First-principles data

DFT-r2SCAN run on Sr3ZnIrO6 (C2/c) finished: local magnetic moment on Ir = 0.46 Bohr magnetons; vs measured: Sr3ZnIrO6 (rhombohedral A3BB'O6 chain structure, R-3c): ordered moment 0.87 μB (for Ir, 1.5 K, neutron powder diffraction refinement)
DFT-r2SCAN run on GaNbMn2 (P4/mmm) finished: local magnetic moment on Mn = 3.14 Bohr magnetons, local magnetic moment on Nb = -1.05 Bohr magnetons, local magnetic moment on Ga = -0.10 Bohr magnetons
DFT-r2SCAN run on AlWTi3 (C2/m) finished: local magnetic moment on W = -0.08 Bohr magnetons
DFT-r2SCAN run on LiCm2IrO6 (P21/c) finished: magnetic moment per Cm site = 6.31 Bohr magnetons, local magnetic moment on Ir = -0.74 Bohr magnetons
r²SCAN+U run on CrCuF6 (P-1) finished: local magnetic moment on Cu = -0.83 Bohr magnetons, local magnetic moment on Cr = 1.62 Bohr magnetons
r²SCAN+U run on UCaCsI6 (P-31c) finished: local magnetic moment on U = 2.87 Bohr magnetons
DFT-r2SCAN run on OsNiLa (Imma) finished: local magnetic moment on Ni = 0.11 Bohr magnetons
DFT-r2SCAN run on Mn5Cr4V (P4/mmm) finished: local magnetic moment on V = -2.07 Bohr magnetons